compound  symmetry  case  expt.  functional  remark  result
Na2NiSnTe4  I-4, tetragonal  -  -  DFT (PBEsol)  without LO-TO splitting  ω_max(Γ) 261 cm^-1
F6NO2Pt  Cmmm, orthorhombic  at 4.5 GPa  -  r²SCAN+D3(BJ)  -  DOS within ~0.2 eV of EF 0.515 states/eV per atom; spin polarization P close to the Fermi level -93.28 %; max. atomic spin moment ms 0.408 μ_B
MgTe  R-3m  +2% uniaxial strain along [11-20], other dimensions held  unstrained MgTe (F-43m): band gap = 3.6 eV  rVV10  -  theoretical direct gap Eg,dir 1.672 eV
Al4AsP3  P3m1, trigonal  -  -  DFT (PBEsol)  -  ΔEf -0.53 eV per atom
Cs2I6KLa  R3, rhombohedral  -  -  DFT (PBEsol)  -  min. optical phonon freq. at Γ (imag. as negative) 20.86 cm^-1; mean high-frequency relative permittivity 3.251; polarization-averaged long-wavelength refractive index 1.803; ne − no -0.005
As2F2O6Ti  P-3, trigonal  -  -  DFT-LDA  -  volume 13.3 A^3/atom
K2LaO4Y  P2/m, monoclinic  -  -  HSE06+BSE  -  index of refraction at 589 nm (excitons included) 1.993
Al3As3Bi2In2  Imm2, orthorhombic  -  -  DFT (PBEsol)  -  DOS within ~0.2 eV of EF 0.079 states/eV per atom; shear modulus (VRH average) 23.83 GPa; E_Hill 62.18 GPa; VRH Poisson's ratio 0.304; polycrystalline longitudinal sound velocity 3.892 km s⁻¹; speed of sound (shear waves, polycrystal) 2.063 km s⁻¹